First-principles data

r2SCAN-L gives orthorhombic ordered Mg₀.₄Cd₀.₆S₀.₈Se₀.₂ (space group Imm2, #44) a volume of 24.9 Å³ per atom.

HSE06 hybrid DFT gives In2Ga2S5Se (space group C2) (-1.5% uniaxial strain along [100]) a calculated band gap of 1.02 eV.

PET-OMat-S (machine-learned potential) gives hexagonal CuS (space group P6₃mc, #186) (remark: without LO-TO splitting) a highest zone-center phonon of 315 cm⁻¹. Measurements on CuS (hexagonal, P63/mmc) find a highest zone-centre phonon of 474 cm⁻¹ (film, Raman spectroscopy).

DFT (PBEsol) predicts that LiNi2IO6 (space group R3) has an elastic constant C33 of 192.6 GPa, an elastic constant C44 of 50.28 GPa, a largest spin moment on one atom of 1.328 μB, a Poisson's ratio (Hill average) of 0.309, a longitudinal speed of sound in a polycrystal of 6.128 km/s and a transverse speed of sound in a polycrystal of 3.220 km/s.

TM predicts that rhombohedral Cu₄SiP (space group R-3m, #166) (remark: doubtful: the cell isn't fully relaxed) has a volume of 13.3 Å³ per atom.

WC predicts that CsCl-type FeSi has a density of states within about 0.4 eV of the Fermi level of 0.484 states/eV per atom.

r2SCAN+D3(BJ) gives tetragonal InP (space group P4/nmm, #129) a lowest optical phonon at the zone centre (negative if imaginary) of 73.21 cm⁻¹.

DFT (PBEsol) gives monoclinic ZnV₂O₆ (space group C2, #5) a lowest optical phonon at the zone centre (negative if imaginary) of 54.54 cm⁻¹, a mean electronic relative permittivity of 4.610 and a long-wavelength refractive index (mean over directions) of 2.147.

DFT-LDA gives monoclinic In₂SnBi₂ (space group C2/m, #12) (remark: doubtful) a density of states within about 0.2 eV of the Fermi level of 0.361 states/eV per atom.

DFT (PBEsol) predicts that rhombohedral Pb₆CdSTe₆ (space group R3m, #160) has a formation energy of -0.37 eV per atom.

HSE06 hybrid DFT gives EuRhSi (space group P4/nmm) (remark: doubtful: it relaxed to a cell whose proportions differ from the given one's by over 8%) a volume of 22.6 Å³ per atom.

MACE-MPA-0 (machine-learned potential) gives CdZn6S7 (space group R3m) a bulk modulus of 67 GPa.